Calculated properties

SnIrZrLi (F4̄3m, no. 216) by LDA -> volume per atom 16.1 A^3/atom
cubic spinel V₂MgO₄ by PET-OMat-S (machine-learned potential) (remark: not the ground state) -> Hill shear modulus 54.20 GPa, Hill Young's modulus EH 146.2 GPa, elastic constant C11 205.2 GPa, elastic constant C12 138.8 GPa, elastic constant C44 75.31 GPa, Poisson's ratio (Voigt–Reuss–Hill average) 0.349
Bi₃O₄Cl (P4/mmm, no. 123), on the lattice of Bi3O4Br by HSE -> calculated Eg (direct) 2.683 eV
BiIn₃Pd₂ (Fmm2, no. 42) by GGA-PBEsol -> volumetric mass density 10.21 g/cm³, average distance from each atom to its closest neighbor 2.835 Å, cell parameter a 5.663 Å, unit-cell edge length b 9.356 Å, c 9.409 Å, mean distance d_avg of the 10 nearest atoms from the Pd site 2.856 Å
MnLaSiN (P4/nmm, no. 129) by rVV10+SOC -> net magnetization 0.30 μ_B/atom
Ga₂CaSiO₆ (Cc, no. 9) by SCAN (remark: doubtful: it includes the strain energy of another functional's geometry) -> E_f -2.68 eV/atom
CoPt6Sn (P4/mmm), -1% biaxial strain in the (001) plane by PET-OMat-S (machine-learned potential) -> volume per atom 15.6 A^3/atom
Hf₃S₃Se₂Te (P3m1, no. 156) by HSE06+D3(BJ) -> electronic DOS in a window of about ±0.2 eV centered on the Fermi energy 0.142 states/eV per atom
K2ZrTiO6 (Cm) by r²SCAN -> effective mass of electrons 1.67 m0
In₂AuPt₃Ce₄ (Amm2, no. 38) by r²SCAN -> electronic DOS in a window of about ±0.2 eV centered on the Fermi energy 1.742 states/eV per atom
P₄Te₃ (R3̄m, no. 166) by r²SCAN -> bulk modulus B0 28 GPa
Hg₃SeTe₂ (Cm, no. 8), Cm order by LDA (remark: doubtful: it includes the strain energy of another functional's geometry) -> energy per atom referenced to the Cc atomic arrangement 4.648 meV/atom
In₄S₂Se₃Te (Pm, no. 6) by PET-MAD-S 1.6+D3(BJ) (machine-learned potential) -> volume per atom 26.2 A^3/atom
HgCu₂SiS₃Se (Cm, no. 8) by HSE -> calculated Eg (direct) 1.487 eV
Pt₃O₄ (Pm3̄n, no. 223), -0.5% uniaxial strain along [001] by SevenNet-l3i5 (machine-learned potential) -> E_strain 0.186 meV/atom, tension-positive uniaxial stress -0.921 GPa
CS₂ (P4₂/mnm, no. 136) by r²SCAN+D3(BJ) (remark: doubtful) -> hole conductivity effective mass (directional harmonic mean) 0.977 m0
N2O (Pnma), at 6 GPa by r²SCAN+D3(BJ) -> calculated Eg (direct) 5.988 eV
CoCsO₂ (Fd3̄m, no. 227) by HSE -> highest spin magnetic moment among all atomic sites 2.990 μB; vs experiment: CoCsO2 (Cmce): ordered moment 2.628 μB (for Co, 300 K, neutron powder diffraction)
Sn₂ZrS₄Se₂ (Cm, no. 8) by TASK -> hole conductivity effective mass (directional harmonic mean) 0.498 m0
MnFe2Co4Pt2 (P3m1) by GGA-PBEsol -> volume per atom 12.1 A^3/atom
PbGe6S2Se5 (C2/m) by PET-MAD-S 1.6 (machine-learned potential) -> bulk modulus B0 39 GPa
SnHgAg₂S₂Se₂ (Fmm2, no. 42) by r²SCAN+D3(BJ) (remark: doubtful: the gap is so narrow that the bands may be crossed or inverted) -> calculated energy gap 0.03 eV
Ga₂Ni₃Mn (P3̄m1, no. 164), spins up-up-down by r²SCAN (remark: doubtful) -> energy relative to the ferromagnetically initialized state -12.10 meV per Mn atom
ReNbS₃Se (P3m1, no. 156) by r²SCAN+rVV10+SOC -> calculated energy gap 0.00 eV